## At2BrCl5 (Cm)
rVV10 results
compression modulus: 15 GPa

## NiSbAs (110) surface (Pmn2_1), 8.9 Å film
MACE-MPA-0 (machine-learned potential) results
γ_surf: 0.64 J m-2

## PdBiS (P213), neutral Pd vacancy, 24-atom cell, from the pure elements
r²SCAN results
formation enthalpy: 1.15 eV

## Cu2AsSe2S (Cmc21), (010) surface, 3.7 Å film
r²SCAN results
remark: doubtful
average DOS within approximately ±0.2 eV of the Fermi level: 0.472 states/eV per atom

## Sr2NiO4 (I4/mmm)
PBEsol+DMFT results
largest lasting magnetic moment of any d shell in the paramagnetic regime: 0.071 Bohr magnetons
largest instantaneous d-shell magnetic moment: 1.194 Bohr magnetons
quasiparticle mass renormalisation: 1.055

## C2N2H5Cl (Cmc2_1), free-standing 2D crystal, 2 layers
HISS results
remark: doubtful
IP: 8.90 eV

## Mg2LaAs2, slab cut parallel to the (10-11) plane, about 10 Å thick (on the ordered crystal's own axes), with Bi for the outermost As
r²SCAN results
work function φ: 4.44 eV

## BaZnAlSi2 (100) surface (I-4m2), 8.9 Å film
MS0 results
work function φ: 3.37 eV

## DyNi2Ge2 (100) surface (I4/mmm), 4.0 Å film
r²SCAN results
γ_surf: 1.39 J m-2

## TlCl (thallium chloride) (Fm-3m), (110) surface plane, 11.2 Å film
sX-LDA results
theoretical band gap: 2.50 eV
experiment: bulk TlCl (Pm-3m): band gap 3.2 eV (single crystal, luminescence excitation spectra)

## Pt2Cu, (0001) film, about 13 Å thick, with Au for the outermost Pt
MS0 results
remark: doubtful
work function φ: 5.05 eV

## Ca3SiO (Imma), As incorporated on the O sublattice, 1 in 6
LDA results
remark: doubtful: it includes the strain energy of another functional's geometry
ΔE_sub: 7.59 eV

## Zr2PtPdAl2 (P-6m2), Cu incorporated on the Pd sublattice, 1 in 6
r2SCAN+SOC results
remark: doubtful
ΔE_sub: 1.02 eV

## Sc2Ga3AlN6 (010) surface (Cmmm), 12.8 Å film
TM results
IP: 3.78 eV

## Ba2Au5As3 (P-4m2), neutral Kr interstitial defect, 30-atom cell, from the pure elements
PET-OMAD-S (machine-learned potential) results
formation enthalpy: 3.29 eV

## BaAu2InSn (P4/nmm), (110) surface, 7.3 Å film
WC results
work function φ: 3.29 eV

## CaNbO3 (001) surface (Pnma), 5.5 Å film
r2SCAN+D3(BJ) results
remark: doubtful: it includes the strain energy of another functional's geometry
γ_surf: 1.53 J m-2

## Pd9NiSn2 (P4/mmm)
GGA-PBEsol results
remark: not the ground state; doubtful
a-axis lattice constant: 3.952 angstrom
lattice constant c: 11.52 angstrom

## Ta3W2Mo (Cmmm)
r²SCAN results
volume per atom: 16.7 Å³ per atom

## TaIrAl (P-62m), neutral Ir-on-Al antisite, 27-atom cell
r²SCAN results
average outward displacement of the defect's nearest neighbors: -0.011 angstrom
maximum host-atom displacement: 0.154 angstrom

## HfRuSi (Pnma), (100) surface, 15.9 Å film
OFR2 results
average DOS within approximately ±0.2 eV of the Fermi level: 0.575 states/eV per atom

## Ba2LaNbO6 (C2/m), As substituting for O (5-fold site), 1 in 24
GGA-PBEsol results
total spin magnetic moment of the cell: 1 Bohr magnetons
maximum site-projected spin moment: 0.415 Bohr magnetons

## V4CrCo (P4/mmm), neutral O interstitial defect, 24-atom cell
HSE results
average DOS within approximately ±0.4 eV of the Fermi level: 0.598 states/eV per atom

## stannite Cu2CdSiTe4 (I-42m), Ta incorporated on the Cd sublattice, 12.5% Ta
r²SCAN results
theoretical largest E_g near the Fermi energy: 0.486 eV
theoretical E_LUMO − E_HOMO: 0.000 eV

## RbK3ZnP2 (R3m)
rSCAN results
remark: doubtful: it includes the strain energy of another functional's geometry
energy relative to the composition-weighted average of K4ZnP2 and Rb4ZnP2 in their R-3m forms: 3.535 meV atom⁻¹

## Nb2W2S5Te3 (P3m1)
LDA results
average DOS within approximately ±0.4 eV of the Fermi level: 0.492 states/eV per atom

## Ge3SiC (C2/m)
HSE results
average DOS within approximately ±0.4 eV of the Fermi level: 0.035 states/eV per atom

## CaZnO2 (Pnma), Ag incorporated on the Ca sublattice, 1 in 8
EV93 results
total spin magnetic moment of the cell: 0.992 Bohr magnetons
maximum site-projected spin moment: 0.312 Bohr magnetons

## Ta3V2N5 (P-6m2)
AM05+U results
average DOS within approximately ±0.4 eV of the Fermi level: 0.121 states/eV per atom

## Sc3In2Al3N8 (P3m1)
LDA results
theoretical largest E_g near the Fermi energy: 1.417 eV
theoretical E_LUMO − E_HOMO: 1.417 eV

## AgCl (R3m), (11-20) surface, 4.2 Å film
GGA-PBEsol results
mean NN distance: 2.436 angstrom
geometric slab thickness excluding atomic radii: 2.926 angstrom
shortest interatomic distance d_min: 2.418 angstrom

## CrB-type vanadium monoboride (Cmcm)
PET-OMAD-S (machine-learned potential) results
volume per atom: 8.9 Å³ per atom
experiment: volume 9.43 Å³/atom (diffraction)